Simulation summary

compound & space group & case & theory & calculated band gap [eV] & experiment \\
\hline
NaCrTeS₄ & P2/m, No. 10 & uniaxial [010] strain of -4.5%, laterally clamped & DFT-PBE & 0.60 & - \\
SnSiGe2 & P-4m2 & - & DFT-PBE & 0.00 & - \\
SnSi2C3 & P3m1 & - & DFT (LDA) & 0.73 & - \\
3C-SiC & F4̄3m, No. 216 & 6 GPa & DFT-PBEsol & 1.21 & SiC (F-43m) at ambient pressure: band gap 2.3 eV \\
Pt₃Se₄S₂ & R3, No. 146 & - & rev-vdW-DF2 & 0.00 & - \\
V₂AlC MAX phase & - & +1% (0001) biaxial strain & DFT-PBEsol & 0.00 & unstrained V2AlC (MAX phase, P63/mmc): band gap 0 eV (a metal, no gap) \\
NbW3S7Se & Pm & +1.5% uniaxial strain along [010], other dimensions held & vdW-DF2 & 0.00 & - \\
cubic perovskite MgSnO₃ & - & - & GW (G₀W₀@PBE) & 2.05 & MgSnO3 (phase not stated): optical gap 3.38 eV (film, direct allowed, spray-deposited from 1:1 Mg:Sn solution, annealed at 500 C, Tauc plot) \\
FeCo2Ni & Cmmm & -1.5% biaxial strain in the (001) plane & DFT-PBEsol & 0.00 & - \\
KF & Fm3̄m, No. 225 & - & HSE06@PBE & 8.43 & band gap 11.0 eV (rock-salt, approximate) \\
ordered In₀.₅Ga₀.₅AlO₃ & R3, No. 146 & - & HSE06@PBE & 4.91 & - \\
GaP & R3̄m, No. 166 & 12 GPa & HSE06@PBE & 1.28 & GaP (phase not stated): band gap 2.26 eV (indirect, p-type) \\
SrPbHfTiO₆ & Pm, No. 6 & 6 GPa & DFT-r2SCAN & 2.64 & - \\
ordered PbZr₀.₅Ti₀.₅O₃ & I4mm, No. 107 & - & DFT-PBE & 2.28 & - \\
AlN & P63/mmc & - & GW (G₀W₀@PBE) & 6.36 & AlN (phase not stated): band gap 6.2 eV (298 K, second group's measurement, ±0.1 eV, optical absorption) \\
ScB₂N₃ & P3̄m1, No. 164 & constrained to the AlB₂N₃ lattice & rev-vdW-DF2 & 0.00 & - \\
ordered Ca₀.₅Sr₀.₅ZrO₃ & Amm2, No. 38 & - & HSE06@PBE & 5.43 & - \\
Ba₂SnPbO₆ & P4/mmm, No. 123 & - & r2SCAN+rVV10 & 0.00 & - \\
PbCl2-type BaCl₂ & - & - & DFT-HSE06 & 6.35 & - \\
rutile TiO₂ & - & - & DFT-r2SCAN & 2.31 & band gap 3.0 eV (rutile) \\
h-BN & P63/mmc & +2% uniaxial strain along [11-20] & r2SCAN+rVV10 & 4.02 & unstrained BN (hexagonal, P63/mmc): band gap 6.4 eV (approximate) \\
TiVSe2Te2 & - & sheet, +1% biaxial strain in its plane & DFT (LDA) & 0.00 & - \\
Pd₃Bi₂AlCl₂ & I4̄m2, No. 119 & - & rev-vdW-DF2 & 0.00 & - \\
MgCd4Se3Te2 & R3m & - & PBE+D4 & 0.41 & - \\
WCu₉Al₂ & P3̄m1, No. 164 & 2.5 GPa & DFT-PBEsol & 0.00 & - \\
YGaAlN₃ & Cm, No. 8 & +1.5% [001] uniaxial strain & HSE06@PBE & 3.84 & - \\
Pb₃HfNb₂O₉ & Cmmm, No. 65 & - & DFT-PBEsol & 0.00 & - \\
CsAuTe & Pmma, No. 51 & -3.6% equibiaxial strain in (001), other strain components zero & HSE06@PBE & 1.28 & - \\
ordered LiTa₀.₅Nb₀.₅O₃ & R3̄, No. 148 & [112̄0]–[11̄00] shear strain: +3% & HSE06@PBE & 4.70 & - \\
ordered In₀.₅Ga₀.₅P₀.₅As₀.₅ & P3m1, No. 156 & - & TPSS & 0.00 & - \\
ordered Hf₀.₅Zr₀.₅O₂ & P2₁, No. 4 & +3.6% equibiaxial strain in (010), other strain components zero & DFT-PBEsol & 3.73 & - \\
MoSTe & Cm, No. 8 & +4.5% [001] uniaxial strain & PBE0@PBE & 1.48 & - \\